First-principles data

At the DFT-r2SCAN level, MnP-type iron monophosphide (remark: doubtful: it includes the strain energy of another functional's geometry) shows a ΔE$_{f}$ of -0.45 eV per atom. In experiments on FeP (Pnma), the formation enthalpy is -0.65 eV/atom (298 K). At the LAK level, alpha-ditungsten carbide (P-3m1) shows a D(E) averaged from about 0.2 eV below to about 0.2 eV above E$_{F}$ of 0.441 states/eV per atom and a ⟨v$_{F}$⟩ of 7.275 10⁵ m/s. At the DFT-PBE level, Ga$_{4}$P$_{3}$As (Cm) (-3% axial strain in the [010] direction) shows a maximum distance from P to its first-shell neighbors of 2.403 Å and an average lateral strain of 0.635 %. According to PET-OMAD-S (machine-learned potential), NbW$_{2}$Ge$_{2}$Si$_{4}$ (C2/m) has a minimum optical phonon frequency ω$_{min}$ at the Γ point (imaginary modes negative) of 148.5 1/cm. At the PBE+D3(BJ) level, VMoSTe$_{3}$ (P3m1) shows a V/N of 22.0 Å³ per atom. According to DFT-PBEsol, a two-dimensional structure of PtSnSe$_{4}$ (strained +1% along both in-plane axes) has an EA of 4.66 eV. According to PBE+D3(BJ), ScSb3Se4Te2 (R3m) has a ΔE$_{f}$ of -0.57 eV per atom. According to DFT-PBEsol, ZnS (P63mc) (at 12 GPa, started as P63mc) has an enthalpy relative to the R3m phase of 0.29 meV atom⁻¹. At the DFT-PBEsol level, Sr6GaN5 (P63/mcm) (+3% biaxial strain in the (0001) plane, other dimensions held) shows a m$_{e}$* of 0.28 m₀. According to DFT-PBE, LaLuO3 (P3m1) has a V/N of 14.7 Å³ per atom. According to DFT-PBE, Nb6Ni6C (Fd-3m) has a ΔE$_{f}$ of -0.29 eV per atom. According to EAM (force field), AlMoTi (P3m1) has a minimum optical phonon frequency ω$_{min}$ at the Γ point (imaginary modes negative) of 68.33 1/cm. According to r²SCAN+D3(BJ), titanium tetrabromide (C2/c) (-1.2% (001) biaxial strain) has a V/N of 28.7 Å³ per atom. When unstrained TiBr4 (Pa-3) is measured, the volume is 35.67 Å³/atom (diffraction). At the DFT-PBE level, CuWMoAl (F-43m) (remark: without LO-TO splitting) shows a highest-frequency Γ mode without LO–TO splitting of 283 1/cm. At the DFT-PBEsol level, a two-dimensional structure of MoWSeS$_{2}$Te shows a cell length a of 3.264 Å, a b-axis lattice constant of 5.632 Å, a mean nearest-neighbour distance of 2.468 Å, a distance between the outermost atomic planes of 3.438 Å, a shortest S–neighbor distance in the first coordination shell of 2.393 Å and a maximum distance from S to its first-shell neighbors of 2.418 Å. According to DFT (LDA), NiAs-type chromium antimonide (at p = 5 GPa) has a net magnetic moment μ of 1.09 μ_B/atom. At the GFN1-xTB (tight binding) level, anti-rutile dititanium nitride ([100] axis strained by +3%, remaining dimensions unchanged) shows a minimum optical phonon frequency ω$_{min}$ at the Γ point (imaginary modes negative) of 137.4 1/cm. According to PBE+D3(BJ), Zn6Bi3BrCl2 (P31m) has a ΔE$_{f}$ of -0.11 eV per atom. According to SevenNet-0 (machine-learned potential), SnTi$_{2}$CaO$_{6}$ (Fm-3m) has a V/N of 12.1 Å³ per atom. At the LAK level, A-type Lu2O3 (P-3m1) (-1.5% biaxial strain in the (0001) plane) shows an energy relative to the unstrained structure of 6.174 meV atom⁻¹ and an average in-plane normal stress (+ tensile, − compressive) of -5.167 GPa. At the B3LYP level, zinc-blende InSb (F-43m) shows a calculated E$_{gap}$ of 0.27 eV. In the lab, it shows a band gap of 0.18 eV (sphalerite, at Γ). According to DFT-PBE, TaTi (Cmmm) (+1.2% axial strain in the [100] direction) has a V/N of 17.7 Å³ per atom. According to r²SCAN+rVV10, CuNi$_{2}$Ru (R3m) has a net magnetic moment μ of 0.31 μ_B/atom. At the DFT-r2SCAN level, Al4Sb3As (P-43m) shows a directionally averaged hole effective mass (harmonic mean) of 0.206 m₀.